Calculated properties

When Ba2ZrSnO6 in R-3, No. 148 is calculated with PBEsol, the cell volume per atom is 14 Å³/atom.
When IrCuZnGa in I-4m2, No. 119 is calculated with HSE06, the cell volume per atom is 13 Å³/atom.
We ran PBEsol on Hf2CN4 in P-3m1, No. 164 and found that its cell volume per atom is 12 Å³/atom.
We ran HSE06 on ScInW2N6 in Pm, No. 6 (-2% (100) biaxial strain) and found that its cell volume per atom is 14 Å³/atom.
When GaAlAs2 in P21/m, No. 11 is calculated with PBEsol, the cell volume per atom is 23 Å³/atom.
We ran PBEsol on Na2ZnSiTe4 in I-4, No. 82 and found that its cell volume per atom is 32 Å³/atom.
When Cs3NaMoWO8 in P3m1, No. 156 is calculated with AM05, the cell volume per atom is 20 Å³/atom.
In the lab, PbSb2O6 (P-31m) shows a volume of 14.54 Å³/atom (diffraction). When PbSb2O6 in C2/m is calculated with PBEsol+U, the cell volume per atom is 16 Å³/atom.